{"compound": "TlMgNa2", "space_group": "P63/mmc, No. 194", "method": "r²SCAN", "rigidity modulus [GPa]": 10, "Young's modulus of elasticity [GPa]": 25}
{"compound": "Sn2SiSe6", "space_group": "C2/c, No. 15", "method": "r²SCAN+rVV10", "K_0 [GPa]": 17}
{"compound": "CdCs2GeTe4", "space_group": "I-42m, No. 121", "method": "r²SCAN+rVV10", "mean atomic volume [Å³/atom]": 37.8}
{"compound": "Nb3AgO8", "space_group": "Ibam, No. 72", "method": "HSE", "calculated direct band gap [eV]": 3.04}
{"compound": "LiCuGe", "space_group": "P-6m2", "system": "(10-12) surface", "method": "r²SCAN", "surface energy per unit area [J m⁻²]": 0.70}
{"compound": "Ni5LaGe2 (112) surface", "space_group": "Immm, No. 71", "system": "spin polarisation off", "method": "r²SCAN", "surface energy per unit area [J m⁻²]": 1.56}
{"compound": "TiAcO3", "space_group": "Pm-3m, No. 221", "method": "r²SCAN", "mean atomic volume [Å³/atom]": 12.8}
{"compound": "Ti3AlC2", "space_group": "P63/mmc", "system": "spin-orbit: if heavy", "method": "r²SCAN", "ρ(300 K) for 8 nm × 8 nm wire (r2SCAN, SOC-corrected where applicable) [μΩ·cm]": 23.9}
{"compound": "ZnLa2O4", "space_group": "Cmce, No. 64", "method": "r²SCANh", "low-frequency dielectric constant": 70.4}
{"compound": "beta′-MoO3", "method": "r²SCAN+U", "calculated direct band gap [eV]": 2.03, "expt.": "MoO3 (orthorhombic alpha-MoO3, Pnma): smallest direct gap 3.2 eV (nanostructure, diffuse reflectance spectroscopy)"}
{"compound": "CoSrF5", "space_group": "P21/c, No. 14", "method": "r²SCAN", "density ρ [g/cm³]": 4.37, "decomposition energy ΔE_d (compound minus competing phases) [meV/atom]": -20, "atomisation energy per atom [eV per atom]": 4.64}
{"compound": "BaAs2P", "space_group": "C2/m, No. 12", "method": "r²SCAN+rVV10", "K_0 [GPa]": 44}
{"compound": "SnAg2Te2S", "space_group": "Cc, No. 9", "method": "HSE", "calculated band gap [eV]": 0.29}
{"compound": "MnMgGe", "space_group": "P4/nmm, No. 129", "method": "r²SCAN", "K_0 [GPa]": 67}
{"compound": "GaZn2NaSe4 (102) surface", "space_group": "I-42m, No. 121", "method": "r²SCAN", "surface energy per unit area [J m⁻²]": 0.36}
{"compound": "GaInTe3", "space_group": "Cc, No. 9", "method": "an optimally tuned hybrid (PBE-based)", "tuned fraction of short-range exact exchange [%]": 30.7, "spread Ω of the Wannier function used in the optimal tuning [Å²]": 3.20}
{"compound": "TaTiSbO6", "space_group": "Cc, No. 9", "method": "r²SCANh", "calculated direct band gap [eV]": 3.56, "calculated SOC-corrected band gap [eV]": 3.53, "density ρ [g/cm³]": 6.74, "decomposition energy ΔE_d (compound minus competing phases) [meV/atom]": 9}
{"compound": "Sc4GeTe3", "space_group": "P2/c, No. 13", "method": "r²SCAN", "mean imaginary relative permittivity ε″ due to interband transitions in the 800–2500 nm range": 10.2, "volume-normalized absorption cross-section of a small spherical particle in water, averaged over λ = 700–1350 nm [μm² per μm³]": 8.9, "volume-normalized absorption cross-section of a small spherical particle in water, averaged over λ = 400–700 nm [μm² per μm³]": 13.6}
{"compound": "Zr2Te3S3", "space_group": "Pm", "method": "r²SCAN+rVV10", "calculated band gap [eV]": 0.00}
{"compound": "Hf5BSb3", "space_group": "P63/mcm, No. 193", "method": "the Boltzmann equation for a metal (r²SCAN, scaled by Ziman's formula, with PBEsol's spin-orbit correction)", "phonon contribution to the resistivity at 77 K from Ziman's formula with the r2SCAN functional and any spin-orbit coupling (SOC) correction [μΩ·cm]": 9.25}
{"compound": "PrTa3O9", "space_group": "P21/m", "method": "r²SCAN", "mean atomic volume [Å³/atom]": 13.0, "expt.": "volume 12.88 Å³/atom (diffraction)"}
{"compound": "Zn9Ir2Ca", "space_group": "I41/amd, No. 141", "method": "Meep, on r²SCAN", "wire-grid polarizer extinction ratio at 365 nm [dB]": 26.0, "pass-axis transmittance of the wire grid at 365 nm [%]": 68}
{"compound": "ZnHoAsO", "space_group": "R-3m, No. 166", "method": "BSE on r²SCAN", "O K-edge linear dichroism [Mb]": 1.71, "BSE core-exciton binding energy of the first O K-edge peak [eV]": 0.2}
{"compound": "PdBaO3", "space_group": "Pm-3m, No. 221", "method": "r²SCAN", "remark": "the magnetic order is undecided", "magnetization M [μB/atom]": 0.11}
{"compound": "IrIn2", "space_group": "Fddd", "method": "r²SCAN", "magnetization M [μB/atom]": 0.00}
{"compound": "β-Li3PO4", "method": "G₀W₀@r²SCAN", "G_0W_0 lifetime τ_e at E − E_CBM = 15 eV [fs]": 11.01}
{"compound": "PrSr2SbO6 (311) surface", "space_group": "Fm-3m, No. 225", "method": "r²SCAN", "remark": "perhaps lowered by a distortion", "surface energy per unit area [J m⁻²]": 1.10}
{"compound": "VNiF6", "space_group": "R-3, No. 148", "method": "r²SCAN+U", "mean atomic volume [Å³/atom]": 12.0}
{"compound": "AlTa4Te8", "space_group": "F-43m", "method": "r²SCAN", "remark": "the magnetic order is undecided", "magnetization M [μB/atom]": 0.05}
{"compound": "chalcopyrite GaCuS2", "method": "HSE", "lattice thermal conductivity κ_a at 300 K (Boltzmann transport, HSE06 hybrid functional) [W/(m·K)]": 8.99, "phononic thermal conductivity κ_ph parallel to the crystallographic b axis at 300 K from the BTE at the HSE06 level [W/(m·K)]": 8.99, "HSE06 κ_ph(300 K) along the crystallographic c axis from the Peierls–Boltzmann equation [W/(m·K)]": 10.18, "phonon mean free path at which the normalized cumulative κ_L reaches 0.5 (BTE with HSE06, T = 300 K) [nm]": 189.5, "Tr(κ_L)/3 of the isotope-pure crystal at 300 K from the phonon Boltzmann equation with HSE06 [W/(m·K)]": 9.44, "four-phonon scattering fraction for heat-carrying phonons at 300 K (BTE, HSE06) [%]": 14.0, "expt.": "thermal conductivity 9.3 W/(m K) (295 K)"}
{"compound": "Co3RbO6", "space_group": "C2/m, No. 12", "method": "HSE06 with independent particles", "V_d (HSE06 bands)": 4.8, "ε_∞ (HSE06-IPA)": 4.85, "linear absorption coefficient at a wavelength of 193 nm from HSE06 hybrid-functional bands [per μm]": 95.13}
{"compound": "Ta5Ge3", "space_group": "I4/mcm, No. 140", "method": "G₀W₀@r²SCAN", "G0W0 quasiparticle lifetime of electrons 2 eV above the Fermi level [fs]": 9.5, "electron λ_inel (2 eV, G₀W₀) [nm]": 3.0, "electron λ_inel (5 eV, G₀W₀) [nm]": 0.6, "hot-hole lifetime at 2 eV (G0W0) [fs]": 6.7, "inelastic mean free path (IMFP) of 2 eV holes from G₀W₀ [nm]": 1.14}